| crystal | symmetry | system | theory | remark | result | expt. |
|---|---|---|---|---|---|---|
| gallium(III) phosphide | - | (110) surface, 11.7 Å thick film | DFT (PBE) | - | ⟨d$_{NN}$⟩ 2.362 Å; film thickness measured between the outermost atomic centers 10.15 Å; shortest nearest-neighbor distance 2.343 Å | - |
| monoclinic ZrSiGeO$_{6}$ | P2 | - | DFT (PBEsol) | - | formation energy -2.6 eV atom⁻¹ | - |
| spinel cadmium gallium oxide | - | neutral H$_{i}$ defect, 28-atom simulation cell, with respect to the elemental phases | DFT-LDA | doubtful: it includes the strain energy of another functional's geometry | energy of formation 1.0 eV | - |
| trigonal Mg$_{3}$Se$_{2}$Te | P$\bar{3}$m1 | neutral Cu$_{i}$ defect, supercell size: 54 atoms | DFT (PBEsol) | - | displacement d$_{max}$ of the most displaced host atom 0.200 Å | - |
| antifluorite dipotassium selenide | - | - | DFT (PBE) | - | a 7.752 Å; ρ$_{calc}$ 2.241 g/cm³; ⟨d$_{NN}$⟩ 3.357 Å; avg. distance from Se to its 8 NNs 3.357 Å | a = 7.676 Å (antifluorite), density 2.29 g/cm³ |
| rhombohedral Ga$_{4}$Al$_{3}$As$_{7}$ | R3m | - | DFT-LDA | - | calculated largest E$_{g}$ near the Fermi energy 0.670 eV; calculated energy gap between occupied and unoccupied states 0.670 eV | - |
| cubic Ag2O | Pn-3m | (111) surface, 5.6 Å film | DFT (PBE) | - | ⟨d$_{NN}$⟩ 2.081 Å; film thickness measured between the outermost atomic centers 4.288 Å; shortest nearest-neighbor distance 2.049 Å | - |
| trigonal Ge$_{2}$Sc$_{2}$Te$_{5}$ | P$\bar{3}$m1 | neutral V$_{Te}$ defect (next to 6 Ge), 36-atom simulation cell, with respect to the elemental phases | DFT-LDA | doubtful: it includes the strain energy of another functional's geometry | energy of formation 2.8 eV | - |
| tetragonal magnesium germanium diphosphide | I$\bar{4}$2d | - | PET-OMat-S (machine-learned potential) | - | formation energy -0.3 eV atom⁻¹ | - |
| CdZn5S6 | P3m1 | neutral S vacancy (site 6 of 6), 36-atom cell, from the pure elements | DFT-LDA | doubtful: it includes the strain energy of another functional's geometry | energy of formation 4.3 eV | - |
| tetragonal Sc$_{3}$InN$_{4}$ | P4/mmm | neutral V$_{Sc}$ defect (site 2 of 2), supercell size: 32 atoms | LAK | doubtful: the moment doesn't fit the electron count, so bands are partly filled on this k-mesh | cell spin magnetic moment 1.595 μB; maximum local spin moment 0.251 μB | - |
| monoclinic ScInN$_{2}$ | P2/m | C$_{N}$ defect (site 3 of 4), site fraction 1/12 | DFT (r2SCAN) | - | substitution energy 3.5 eV | - |
| WMo3S4Se4 | P3m1 | neutral S vacancy (site 3 of 4), 36-atom cell, from the pure elements | DFT (PBEsol) | doubtful: it includes the strain energy of another functional's geometry | energy of formation 3.3 eV | - |
| half-Heusler yttrium platinum antimonide | - | - | hybrid DFT (HSE06) | - | calculated smallest direct gap 1.032 eV | band gap 0.16 eV (high-temperature resistivity) |
| tetragonal RuNiAl$_{2}$ | P4/mmm | - | DFT (PBEsol) | - | formation energy -0.7 eV atom⁻¹ | - |
| rutile VO2 | P42/mnm | - | DFT (r2SCAN) | - | magnetic moment per atom 0.3 μB/atom | - |
| tetragonal chromium monoboride | - | - | DFT (PBEsol) | - | cell volume per atom 8 Å³ per atom | CrB (Cmcm): volume 8.55 Å³/atom (diffraction) |
| trigonal TaMoS$_{3}$Se | P3m1 | Cl$_{S}$ defect (site 1 of 3), site fraction 1/12 | DFT (PBE) | - | electronic density of states near the Fermi level (within about 0.4 eV) 0.253 states/eV per atom | - |
| trigonal Sn$_{3}$SSe$_{5}$ | P3m1 | - | PBE0@PBE | - | calculated largest E$_{g}$ near the Fermi energy 1.806 eV; calculated energy gap between occupied and unoccupied states 1.806 eV | Sn3SSe5 (alloy, P-3m1): optical gap 1.41 eV (300 K, piezoreflectance) |
| BaSnF4 | P4/nmm | sheet, 1 layer | PBE+D3(BJ) | - | electron affinity 1.4 eV | - |
| PdCoO$_{2}$ delafossite | - | Al$_{Co}$ defect, site fraction 1/7 | DFT-LDA | - | electronic density of states near the Fermi level (within about 0.4 eV) 0.376 states/eV per atom | - |
| TiV3O8 | Cmmm | P substituting for O (site 3 of 3), 1 in 16 | DFT (PBEsol) | - | substitution energy 5.7 eV | - |
| antifluorite lithia | - | (111) surface, 8.0 Å thick film | DFT (PBEsol) | - | electron affinity 1.0 eV | - |
| SnSe | - | (001) film, about 12 Å thick, with S for the outermost Se | PBE0@PBE | - | calculated VBM–CBM gap 1.8 eV | - |
| orthorhombic Ta$_{2}$NbWAl$_{12}$ | Pmmm | neutral W$_{Ta}$ defect, 32-atom simulation cell, with respect to the elemental phases | MACE-MPA-0 (machine-learned potential) | - | energy of formation 0.7 eV | - |
| 4H-germanium | - | (0001) surface, 19.7 Å slab, dangling bonds saturated with H | vdW-DF-C09 | - | E$_{vac}$ − E$_{VBM}$ 4.2 eV | - |
| orthorhombic Al$_{5}$P$_{2}$As$_{2}$Sb | Imm2 | neutral V$_{P}$ defect (site 2 of 2), 30-atom simulation cell, with respect to the elemental phases | DFT (r2SCAN) | - | energy of formation 4.7 eV | - |
| rhombohedral BiSbSeTe$_{2}$ | R3m | two-dimensional structure, thickness of 2 layers | HSE06@PBE | - | calculated smallest direct gap 0.736 eV | - |
| monoclinic Ga$_{2}$Al$_{2}$SiO$_{8}$ | C2/m | (001) surface, 7.4 Å thick film | DFT-LDA | doubtful: it includes the strain energy of another functional's geometry | surface energy per unit area 1.9 J m-2 | - |
| trigonal CoCuSn$_{2}$ | P$\bar{3}$m1 | (11$\bar{2}$0) surface, 6.0 Å thick film | DFT (PBEsol) | - | surface energy per unit area 1.3 J m-2 | - |
| trigonal Au$_{3}$AgIn | P3m1 | - | DFT (PBE) | - | electronic density of states near the Fermi level (within about 0.4 eV) 0.291 states/eV per atom | - |
| CaS | R-3m | As substituting for S, under +1.2% of biaxial strain in the (111) plane, 1 in 16 | DFT (PBE) | - | cell spin magnetic moment 0.996 μB; maximum local spin moment 0.305 μB | - |